DFT results

| formula | space group | case | theory | result | measured |
|---|---|---|---|---|---|
| Al4CO4 (aluminum tetraoxycarbide) | Cmc2_1 | P(C) defect, 1 out of 6 | PET-OMAD-S (machine-learned potential) | substitution energy E_sub 0.6 eV | - |
| ZrTiAs2Te2 | Imm2 | As(Ti)^{0} defect, 30-atom cell, chemical potentials of the pure elements | DFT (r2SCAN) | formation energy 4.3 eV | - |
| KTe3O6F | R-3 | - | DFT (r2SCAN) | unit-cell edge length a 9.462 Å; cell length c 14.11 Å | a = 9.486, c = 13.774 Å (diffraction) |
| In2GaP2As (010) surface | Cm | 8.2 Å thick film | hybrid DFT (HSE06) | γ_surf 0.6 J/m^2 | - |